Calculated properties

When a neutral H interstitial in chalcopyrite CuGaSe2 [I-42d] (32-atom cell) is calculated with DFT (LDA), the computed energy gap between occupied and unoccupied states is 0.000 eV.

We ran DFT (r2SCAN) on ordered TlIn₀.₅Ga₀.₅Se₂ [I4̄2m] and found that its V/N is 27.8 Å³/atom.

We ran DFT-PBEsol on F substituting for O (next to 1 Sc and 2 Ta) in ScTaO4 [I-4m2] (25% F) and found that its computed energy gap between occupied and unoccupied states is 0.000 eV.

We ran DFT-PBE on a (112̄0)-oriented ordered Ga₀.₅Al₀.₅As₀.₅Sb₀.₅ surface [P3m1] (4.2 Å thick film) (remark: doubtful: it includes the strain energy of another functional's geometry) and found that its surface energy σ is 0.38 J/m^2.

We ran DFT-PBE on a (101̄0)-oriented GaSn surface [P6₃/mmc] (3.8 Å thick film) and found that its work function φ is 4.11 eV.

We ran rev-vdW-DF2 on the (010) surface of orthorhombic MgSiN2 [Pna21] (16.2 Å film) and found that its ionization potential (IP) is 5.74 eV.

We ran PET-OMat-S (machine-learned potential) on CrFeB₂ [Pmc2₁] and found that its formation enthalpy is -0.41 eV atom⁻¹.

We ran RPBE on a (112̄0)-oriented Ge₅Si surface [P3m1] (slab thickness 8.1 Å, H-passivated) and found that its ionization potential (IP) is 4.47 eV.

We ran PBE0@PBE on a (110)-oriented zinc-blende aluminum phosphide surface (7.8 Å thick film) and found that its conduction band minimum below the vacuum level is 3.80 eV.

When Mg₃F₂Br₄ [I4/mmm] is calculated with DFT-PBE, the unit-cell parameter a is 7.846 Å, the c is 7.641 Å, the D_calc is 3.040 g/cm3, the mean NN distance is 2.276 Å and the minimum atomic pair distance r_min is 1.910 Å.

When substitutional gallium on the tin site (Ga_Sn) (site 4 of 7) in ordered Sn₀.₅₆₂₅Si₀.₄₃₇₅ [Cm] (with 5.56% gallium) is calculated with mBJ, the computed largest spacing between adjacent energy levels near the Fermi level is 0.383 eV and the computed energy gap between occupied and unoccupied states is 0.000 eV.

When a (110)-oriented tetragonal silver gallium sulfide surface (6.1 Å thick film) is calculated with HSE06+D3(BJ)-ATM, the ionization potential (IP) is 6.70 eV.

When a neutral vacancy on the cadmium sublattice (V_Cd) in cadmium hafnate (CdHfO₃) [R3c] (70-atom host supercell, chemical potentials taken from the elemental phases) is calculated with SevenNet-0 (machine-learned potential), the formation energy E_f is 3.25 eV.

We ran DFT-PBE on a neutral vacancy on the antimony sublattice (V_Sb) (site 1 of 2) in SbNiO₃ [R3] (40-site supercell) (remark: doubtful) and found that its total spin magnetic moment of the cell is 0.398 μ_B and its max. atomic spin moment ms is 1.453 μ_B.

When the (11-20) surface of BaAgAs [P63/mmc] (6.8 Å film) is calculated with PET-MAD-S 1.6 (machine-learned potential), the surface energy σ is 0.81 J/m^2.

When BiSb3Te6 [Pm] is calculated with r2SCAN0 (remark: doubtful: it includes the strain energy of another functional's geometry), the alloy formation enthalpy from the R3̄m parent compounds Bi₂Te₃ and Sb₂Te₃ is 1.978 meV/atom.

When substitutional bromine on the sulfur site (Br_S) in ordered Mg₀.₅Cd₀.₅S₀.₅Se₀.₅ [R3m] (1 in every 7 substituted) is calculated with DFT-PBEsol, the substitutional energy is 0.87 eV.

When an ultrathin sheet of monoclinic gallium telluride [C2/m] (1 layer thick) is calculated with HSE06@PBE, the conduction band minimum below the vacuum level is 3.26 eV.

When the (11-20) surface of AgCuZn3 [P3m1] (8.5 Å film) is calculated with DFT-PBE, the mean NN distance is 2.545 Å, the z_max − z_min of the slab's atomic positions is 6.488 Å and the minimum atomic pair distance r_min is 2.489 Å.

When the (110) surface of zinc-blende InP [F-43m] (8.3 Å film) is calculated with DFT-PBEsol, the ionization potential (IP) is 5.23 eV. Experimentally, it has an ionisation energy of 5.69 eV ((110) face, photoelectric threshold).

We ran DFT-PBE on a (100)-oriented ordered GaP₀.₂As₀.₄Sb₀.₄ surface [Imm2] (4.2 Å thick film) and found that its conduction band minimum below the vacuum level is 3.84 eV.

When In2CTe [R3m] is calculated with PET-OMAD-S+D3(BJ) (machine-learned potential), the V/N is 23.5 Å³/atom.

When a (100)-oriented FeCoNi surface [Imm2] (6.0 Å thick film) is calculated with DFT (LDA), the work function φ is 4.75 eV.

When a (010)-oriented Ag₂PdSn surface [P2₁/m] (7.0 Å thick film) is calculated with DFT-PBEsol, the mean NN distance is 2.766 Å, the z_max − z_min of the slab's atomic positions is 4.870 Å and the minimum atomic pair distance r_min is 2.666 Å.